DFT results

Gd2Co3Be (R-3m) by r2SCAN meta-GGA => net spin moment 1.83 μ_B/atom
Li4AgCl5 (I-4) by r2SCAN meta-GGA => ΔHf -1.77 eV/atom
BaNiF4 (Cmc21) by r2SCAN+U fit to orders, Monte Carlo => T_N from exchange constants fitted to spin-configuration energies 44 K [experiment: Néel temperature 70 K]
LaSnF7 (Pmmn) by r2SCAN+rVV10 => shear modulus G 20 GPa, Young's modulus 53 GPa
Zr3Ti3Si2B (P-62m) by DFT (PBE) => net spin moment 0.00 μ_B/atom
Hg4S3 (C2) by r2SCAN meta-GGA => ΔHf -0.19 eV/atom
gallium selenide (Pnnm) by DFT (PBE) => mean atomic volume 27.4 Å³/atom [experiment: GaSe (P63/mmc): volume 24.24 Å³/atom (diffraction)]
SrCaAu2Ge2 (P-6m2) by r2SCAN meta-GGA => ΔHf -0.77 eV/atom